First-principles data

Calculations on lanthanum ruthenium boride (LaRu2B2) [Fddd] with DFT-r2SCAN (remark: metallic, and in good metals electrons carry most of the heat) yield a κe (Wiedemann–Franz, 300 K) of 13 W m-1 K-1, a K/G of 3.03, a longitudinal speed of sound of 5.66 km s⁻¹, a shear-wave speed cs of 2.71 km s⁻¹, an average sound velocity of 3.04 km s⁻¹, a Debye temperature θD of 367 K and a minimum lattice thermal conductivity κ_min of 1.0 W m-1 K-1. Experiment gives LaRu2B2 (LaRu2B2-type orthorhombic, F222) a Debye temperature of 343 K (ceramic, calorimetric, heat capacity). Calculations on Y3Mg3PdCuZn [P-6] with DFT-r2SCAN (remark: metallic, and in good metals electrons carry most of the heat) yield a κe (Wiedemann–Franz, 300 K) of 19 W m-1 K-1, a K/G of 2.51, a longitudinal speed of sound of 4.51 km s⁻¹, a shear-wave speed cs of 2.30 km s⁻¹, an average sound velocity of 2.58 km s⁻¹, a Debye temperature θD of 274 K and a minimum lattice thermal conductivity κ_min of 0.65 W m-1 K-1. Calculations on TaW3 [P4/mmm] with DFT-r2SCAN (remark: metallic, and in good metals electrons carry most of the heat) yield a κe (Wiedemann–Franz, 300 K) of 180 W m-1 K-1, a K/G of 2.23, a longitudinal speed of sound of 5.00 km s⁻¹, a shear-wave speed cs of 2.65 km s⁻¹, an average sound velocity of 2.96 km s⁻¹, a Debye temperature θD of 348 K and a minimum lattice thermal conductivity κ_min of 0.89 W m-1 K-1. With DFT-r2SCAN, we obtain for LaAl2Ge2 [P-3m1] (remark: metallic, and in good metals electrons carry most of the heat) a κe (Wiedemann–Franz, 300 K) of 30 W m-1 K-1, a K/G of 1.89, a longitudinal speed of sound of 5.00 km s⁻¹, a shear-wave speed cs of 2.79 km s⁻¹, an average sound velocity of 3.11 km s⁻¹, a Debye temperature θD of 328 K and a minimum lattice thermal conductivity κ_min of 0.74 W m-1 K-1. As measured, it has a Debye temperature of 306 K (calorimetric, Cp/T against T² fit below about 8 K).